First-principles data

According to PBEsol, orthorhombic PtSi [Pnma] (-3% biaxial strain in the (001) plane) has a lattice parameter a of 5.418 angstrom, a b of 3.499 angstrom, a lattice constant c of 6.105 angstrom, a theoretical density of 12.81 g/cm^3, an average nearest-neighbor distance of 2.409 angstrom and a shortest Si–neighbor distance in the first coordination shell of 2.409 angstrom. As measured, PtSi (Pnma) has a = 5.577, b = 3.587, c = 5.916 Å (diffraction, on the paper's own axes). As measured, unstrained PtSi (orthorhombic, Pnma) has a density of 12.4 g/cm³ (298 K). At the PBEsol level, Mo₂IrCo [P3m1] shows a lattice parameter a of 2.710 angstrom, a lattice constant c of 8.724 angstrom, a theoretical density of 13.26 g/cm^3, an average nearest-neighbor distance of 2.590 angstrom, a shortest Ir–neighbor distance in the first coordination shell of 2.605 angstrom and a distance from Ir to its farthest first-shell neighbor of 2.710 angstrom. According to r²SCAN, SnZr₂CGe₂ [I4̄m2] (-3% biaxial strain in the (001) plane) has a lattice parameter a of 3.906 angstrom, a lattice constant c of 18.33 angstrom, a theoretical density of 5.445 g/cm^3, an average nearest-neighbor distance of 2.392 angstrom, a shortest Ge–neighbor distance in the first coordination shell of 2.601 angstrom and a distance from Ge to its farthest first-shell neighbor of 2.718 angstrom. According to PBEsol, CuIn₃As₂Se₂ [P4̄m2] (-3% uniaxial strain along [110]) has a lattice parameter a of 4.188 angstrom, a lattice constant c of 11.84 angstrom, a theoretical density of 5.728 g/cm^3, an average nearest-neighbor distance of 2.537 angstrom, a shortest Se–neighbor distance in the first coordination shell of 2.412 angstrom and a distance from Se to its farthest first-shell neighbor of 2.633 angstrom.